Computed values

PET-MAD-S 1.6 (machine-learned potential) predicts that LiSbTe2 [P-3m1] has a lowest zone-center optical phonon frequency (negative if imaginary) of 60.03 cm-1.
PBE gives the Sb_S defect in a sheet of gallium(II) sulfide (GaS) (1 in 18) (remark: doubtful) an ionization potential of 5.8 eV.
PW91 predicts that fluorite-type cobalt disilicide(110) surface [Fm-3m] (3.8 Å film) (remark: doubtful: it includes the strain energy of another functional's geometry) has a surface energy σ of 1.5 J/m2.
PBE predicts that CoAg(11-20) surface [P-6m2] (4.1 Å film) has a work function of 4.3 eV.
LDA gives TiMo3CN(100) surface [Imm2] (6.4 Å film) a calculated energy gap of 0.0 eV.
r2SCAN predicts that SnSi2CGe2 [Cm] has a density of electronic states g(E) within roughly 0.2 eV on either side of the Fermi level of 0.142 states/eV per atom.
PBE predicts that Hg3S2Se(100) surface [I-4m2] (6.3 Å film) has an ionization potential of 5.4 eV.
r2SCAN gives the Se_P defect in CaCd2P2 [P-3m1] (1 in 12) a lattice parameter along the a axis of 4.336 Å, a c of 7.008 Å, a doped-site bond distance d_avg, averaged over the 7 nearest neighbours of 2.963 Å and a per-atom volume change ΔV/V0 of 1.519 %.
LDA gives zinc-blende ZnS(110) surface [F-43m] (17.0 Å film) an E_vac − E_CBM of 3.9 eV. In the lab, it shows an electron affinity of 3.8 eV ((110) face, photoemission ionisation energy minus band gap).
PBE+D3(BJ) predicts that the neutral V_Mo defect in ordered W0.5Mo0.5Se2 [P-6m2] (24-atom cell) has an average outward displacement of the defect's nearest neighbors of -0.069 Å and a largest host-atom relaxation distance of 0.069 Å.
revPBE predicts that beta-Sn-type indium antimonide(100) surface (11.9 Å film) (remark: doubtful) has a total DOS at the Fermi energy of 0.439 states/eV per atom.
r2SCAN+rVV10 gives the neutral V_C defect (site 1 of 4) in ordered Sn2.5Ge0.5C2 [Cm] (30-atom cell) a density of electronic states g(E) within roughly 0.4 eV on either side of the Fermi level of 0.179 states/eV per atom.
SevenNet-0 (machine-learned potential) predicts that TiSnS4 [Imma] (remark: without LO-TO splitting) has a highest optical phonon frequency at Γ of 299 cm-1.
PBEsol predicts that Ge substituting for Al in GaAlO3 [R3c] (25% Ge) has a lattice parameter along the a axis of 4.957 Å, a c of 13.41 Å, a doped-site bond distance d_avg, averaged over the 6 nearest neighbours of 2.069 Å and a per-atom volume change ΔV/V0 of 4.394 %.
PET-MAD-S 1.6 (machine-learned potential) gives the neutral Ru_Al defect in Ru3Cu3Al2 [R-3m] (32-atom cell, from the pure elements) a defect formation enthalpy ΔHf of 1.3 eV.
HSE06@PBE predicts that rutile hafnium oxide(100) surface (7.2 Å film) has an E_vac − E_CBM of 3.1 eV. As measured, HfO2 (phase not stated) has an electron affinity of 2.7 eV.
PBEsol predicts that BiSbSTe2(010) surface [Pm] (10.5 Å film) has an ionization potential of 4.9 eV.
PBE predicts that the Ge_In defect (site 3 of 3) in ordered In1.5Ga0.5O3 [R3] (1 in 12) has a lattice parameter along the a axis of 5.442 Å, a c of 14.44 Å, a doped-site bond distance d_avg, averaged over the 6 nearest neighbours of 1.997 Å and a per-atom volume change ΔV/V0 of -0.539 %.
r2SCAN predicts that the neutral V_In defect in ordered Sc0.5In0.5N [R-3m] (28-atom cell) has an average outward displacement of the defect's nearest neighbors of 0.127 Å and a largest host-atom relaxation distance of 0.129 Å.
PBE gives CsCl-type ruthenium monosilicide(110) surface (6.2 Å film) a surface energy σ of 1.7 J/m2.
PBEsol gives In2ScGaAl2N6 [Cm] a calculated energy gap of 1.5 eV.
PBE gives the (11-20) surface of CdHfO3 [R3c] (8.3 Å film) an ionization potential of 6.3 eV.
rev-vdW-DF2 gives CsCNS(100) surface [Pnma] (11.9 Å film) (remark: doubtful: it includes the strain energy of another functional's geometry) a surface energy σ of 0.2 J/m2.
PBEsol gives the (010) surface of Mg5ZnO6 [Cmmm] (19.0 Å film) an ionization potential of 4.3 eV.